Q: What does rigid-ion Morse (force field) give for orthorhombic BaSr$_{4}$O$_{5}$ (Immm, #71)?
A: The cell volume per atom is 17.8 Å^3/atom.

Task: estimate the PET-OMat-S (machine-learned potential) result for tetragonal CrRuCuIn (P4mm, #99) (remark: not the ground state).
Answer: cell volume per atom 15.4 Å^3/atom

Task: estimate the PBE result for tetragonal Sr$_{2}$SnBiP$_{2}$ (P4mm, #99).
Answer: cell volume per atom 30.0 Å^3/atom

Task: estimate the r²SCAN result for Al3PSbAs (Cm).
Answer: cell volume per atom 24.1 Å^3/atom

Q: What does AM05 give for orthorhombic W$_{2}$NbVO$_{8}$ (Cmm2, #35) (remark: doubtful)?
A: The cell volume per atom is 10.9 Å^3/atom.

Task: estimate the rigid-ion Morse (force field) result for monoclinic Si$_{2}$GeO$_{6}$ (C2, #5).
Answer: cell volume per atom 13.7 Å^3/atom

Q: What does r²SCAN give for hexagonal ZrScHg$_{6}$ (P$\bar{6}$m2, #187)?
A: The cell volume per atom is 21.3 Å^3/atom.

Task: estimate the SevenNet-0 (machine-learned potential) result for InScAl2O6 (P21/c).
Answer: cell volume per atom 11.2 Å^3/atom

Q: What does PET-OMat-S (machine-learned potential) give for orthorhombic WMoIrCo$_{5}$ (Amm2, #38)?
A: The cell volume per atom is 12.1 Å^3/atom.

Q: What does rigid-ion Morse (force field) give for quartz (SiO$_{2}$) (P3$_{2}$21, #154)?
A: The cell volume per atom is 12.7 Å^3/atom.
Experimentally, SiO2 (P3221) has a volume of 12.56 Å³/atom (298 K, diffraction).

Q: What does PBEsol give for zinc-blende SiGe?
A: The cell volume per atom is 21.2 Å^3/atom.

Q: What does PET-OMat-S (machine-learned potential) give for In2GaAl3P6 (Cm)?
A: The cell volume per atom is 22.6 Å^3/atom.

Task: estimate the RPBE result for Al4PSbAs2 (Pm).
Answer: cell volume per atom 24.9 Å^3/atom

Q: What does PET-OMAD-S (machine-learned potential) give for monoclinic Ta$_{3}$Ge$_{5}$Si (C2, #5)?
A: The cell volume per atom is 15.6 Å^3/atom.

Task: estimate the PET-OMat-S (machine-learned potential) result for Sn (Fm-3m).
Answer: cell volume per atom 28.0 Å^3/atom
As measured, Sn (I41/amd) has a volume of 27.06 Å³/atom (298 K, diffraction).

Task: estimate the GFN1-xTB (tight binding) result for orthorhombic TaW$_{2}$ZrS$_{8}$ (Pmm2, #25) (remark: doubtful: it relaxed to a cell whose proportions differ from the given one's by over 8%).
Answer: cell volume per atom 17.8 Å^3/atom

Task: estimate the r²SCAN result for triclinic Ba$_{4}$HfZr$_{3}$S$_{12}$ (P$\bar{1}$, #2).
Answer: cell volume per atom 25.0 Å^3/atom

Q: What does PBEsol give for cubic PdTe$_{2}$ (Pa$\bar{3}$, #205)?
A: The cell volume per atom is 23.7 Å^3/atom.
Experimentally, PdTe2 (P-3m1) has a volume of 23.90 Å³/atom (113 K, diffraction).

Task: estimate the PBE result for antiperovskite Sr3SnO (Pm-3m).
Answer: cell volume per atom 27.8 Å^3/atom

Q: What does PBE give for SiGeN2O (P21)?
A: The cell volume per atom is 13.2 Å^3/atom.

Q: What does r²SCAN give for monoclinic Hf$_{4}$Zr$_{2}$TiIrSi$_{8}$ (Pm, #6)?
A: The cell volume per atom is 16.4 Å^3/atom.

Q: What does LDA give for tetragonal K$_{2}$NaScF$_{6}$ (P4/mmm, #123)?
A: The cell volume per atom is 13.9 Å^3/atom.
Experimentally, K2NaScF6 (Fm-3m) has a volume of 15.20 Å³/atom (diffraction).

Task: estimate the PET-MAD-S 1.6+D3(BJ) (machine-learned potential) result for tetragonal Bi$_{2}$O$_{2}$Se (I4/mmm, #139).
Answer: cell volume per atom 18.2 Å^3/atom
As measured, it has a volume of 18.49 Å³/atom (diffraction).

Q: What does SevenNet-l3i5 (machine-learned potential) give for rock-salt CaSe (Fm$\bar{3}$m, #225)?
A: The cell volume per atom is 26.6 Å^3/atom.